According to DFT (r2SCAN), the hexagonal AgCuGa₂O₄ (101̄0) surface (P6̄m2) has a surface energy of 0.88 J/m2. According to DFT (r2SCAN), orthorhombic Ag₂CdSiSe₃S (Pmn2₁) (temperature: 300) has a lattice thermal conductivity in its best direction at 300 K by the Boltzmann equation in r2SCAN of 0.74 W/(m K), a mean lattice thermal conductivity with one isotope of each element at 300 K by the Boltzmann equation in r2SCAN of 0.63 W/(m K), a share of the heat-carrying phonons' scattering that is by four-phonon collisions at 300 K by the Boltzmann equation in r2SCAN of 23.6 %, a free path beyond which half of the heat is carried at 300 K by the Boltzmann equation in r2SCAN of 39.6 nm, a lattice thermal conductivity along a at 300 K by the Boltzmann equation in r2SCAN of 0.60 W/(m K) and a lattice thermal conductivity along b at 300 K by the Boltzmann equation in r2SCAN of 0.53 W/(m K). At the r²SCAN, harmonic level, AuCu3-type ScIn3 (Pm-3m) shows a lowest optical phonon at Γ (negative if imaginary) by r2SCAN of 89 cm⁻¹, a highest phonon at Γ without the LO shift by r2SCAN of 191 cm⁻¹, a lowest phonon among the waves that double the cell (negative if imaginary) by r2SCAN of 55 cm⁻¹, a most imaginary phonon (negative, or 0 if there is none) by r2SCAN of 0 cm⁻¹, a top of the phonon spectrum by r2SCAN of 197 cm⁻¹ and a mean phonon frequency by r2SCAN of 112 cm⁻¹. At the Meep, on r²SCAN+rVV10 level, bunsenite (NiO) (gap: own, wavelength: 193, period: 100, width: 30, height: 150) shows a wire-grid extinction ratio at 193 nm of 15.2 dB and a wire-grid transmittance at 193 nm of 41 %. At the DFT (r2SCAN) level, TbAl2 (Fd-3m) shows a formation energy of -0.59 eV/atom. According to r²SCAN, of the electrons alone, at long wavelengths, Lu6WO12 (R-3) has a birefringence of 0.046 and a refractive index of 2.096. According to G₀W₀@r²SCAN, with spin-orbit coupling where it matters, averaged at 300 K, over all directions, tetragonal HfO₂ (P4₂/nmc) has a mean hole mass by G0W0 of 1.80 mₑ. At the DFT (r2SCAN) level, orthorhombic ThRh₅As₂ (Immm) shows a density of 11.25 g/cm³, an energy above competing phases of 13 meV/atom, a cohesive energy of 5.61 eV/atom and a states at Fermi level of 0.37 per eV per atom. According to DFT (r2SCAN), orthorhombic K₂Ag₂In (Immm) has a shear modulus of 10 GPa and a Young's modulus of 25 GPa. At the Boltzmann equation in r²SCAN level, tetragonal AgCuZnSiTe₄ (I4̄) (temperature: 300) shows a mean lattice thermal conductivity at 300 K by the Boltzmann equation in r2SCAN of 3.18 W/(m K), a lattice thermal conductivity in its worst direction at 300 K by the Boltzmann equation in r2SCAN of 2.99 W/(m K), a ratio of the best direction's lattice thermal conductivity to the worst's at 300 K by the Boltzmann equation in r2SCAN of 1.10 and a mean width of the phonons, as a share of their frequency, in r2SCAN at 300 K of 2.0 %. Experiment gives ZnIn2S4 ((III)a layered polytype, R3m) a density of 4.42 g/cm³. According to r²SCAN+rVV10, rhombohedral ZnIn₂S₄ (R3m) has a density of 4.42 g/cm³, an energy above competing phases of 78 meV/atom and a cohesive energy of 3.51 eV/atom. According to DFT (r2SCAN), the hexagonal V₅Ge₃C (213̄0) surface (P6₃/mcm) has a work function of 4.70 eV. At the DFT (r2SCAN) level, MnCoSn4 (I4/m) shows a shear modulus of 40 GPa and a Young's modulus of 102 GPa. According to strained cells' levels (r²SCAN, without spin-orbit coupling), orthorhombic CaCd₂O₃ (Cmcm) has a holes' deformation potential of 1.2 eV. According to DFT (r2SCAN), trigonal MgZn₂As₂ (P3̄m1) (temperature: 300) has a lattice thermal conductivity in its best direction at 300 K by the Boltzmann equation in r2SCAN of 2.81 W/(m K), a mean lattice thermal conductivity with one isotope of each element at 300 K by the Boltzmann equation in r2SCAN of 2.48 W/(m K), a share of the heat-carrying phonons' scattering that is by four-phonon collisions at 300 K by the Boltzmann equation in r2SCAN of 10.7 %, a free path beyond which half of the heat is carried at 300 K by the Boltzmann equation in r2SCAN of 12.1 nm, a lattice thermal conductivity along a at 300 K by the Boltzmann equation in r2SCAN of 2.81 W/(m K) and a lattice thermal conductivity along b at 300 K by the Boltzmann equation in r2SCAN of 2.81 W/(m K). According to r²SCAN with the coupling to phonons, Zr4GaP (P4/mcc) has a Sommerfeld coefficient γ in r2SCAN, with any correction for spin-orbit coupling of 10.60 mJ/(mol K²). In the lab, InP (F-43m) shows an electronic permittivity of 9.61 (300 K). At the HSE06, on the structure from B3LYP level, zinc-blende InP (F-43m) shows an electronic permittivity in HSE06 of 9.53. At the the bands' velocities (r²SCAN, with PBEsol's spin-orbit correction) level, hexagonal AcRh₆Sn₄ (P6̄m2) shows a plasma energy in r2SCAN, with any correction for spin-orbit coupling of 3.21 eV. At the r²SCANh level, tetragonal Al₂SiTe (I4̄2d) shows a formation energy of -0.22 eV/atom. When BaGa2SiSe6 (alloy, R3) is measured, the band gap is 2.88 eV. According to DD-RSH-CAM with spin-orbit coupling, triclinic BaGa₂SiSe₆ (P1) has a calculated band gap of 3.51 eV. At the Boltzmann transport at a constant relaxation time (r²SCAN's bands fitted to HSE06's, with spin-orbit coupling) level, rhombohedral SnGeO₃ (R3̄) (temperature: 900, bands: hse06, doping: 21) shows a Seebeck coefficient with 10²¹ electrons per cm³ at 900 K from the bands alone of -139 μV/K, a conductivity mass with 10²¹ electrons per cm³ at 900 K of 1.02 mₑ, a complexity factor with 10²¹ electrons per cm³ at 900 K of 2.4, a peak power factor with electrons at 900 K for 10 fs of 55.6 μW/(cm K²), a peak power factor with electrons at 900 K for 10 fs along the best axis of 76.4 μW/(cm K²) and a ratio of the best axis's peak power factor with electrons at 900 K to the worst axis's at that doping of 5.5. At the DFT (r2SCAN) level, cubic Pd₇Zn (Fm3̄m) shows a width of the hyperbolic range of photon energy of 0.00 eV, a chroma C* of 5, a lightness L* of 85, a redness a* of 2, a yellowness b* of 5 and a least plasma energy over polarisations of 6.15 eV. At the r²SCAN with the gap of HSE06, with independent particles level, monoclinic Sr₂FeTaO₆ (P2₁/c) shows a film's extinction coefficient k at 248 nm of 0.49 and a film's refractive index n at 248 nm of 2.73. At the r²SCAN+U+rVV10 level, tetragonal Ba₂S₃ (I4₁md) shows a lowest optical vibration at Γ of 34 cm⁻¹ and a highest vibration at Γ, with the longitudinal shift of 478 cm⁻¹.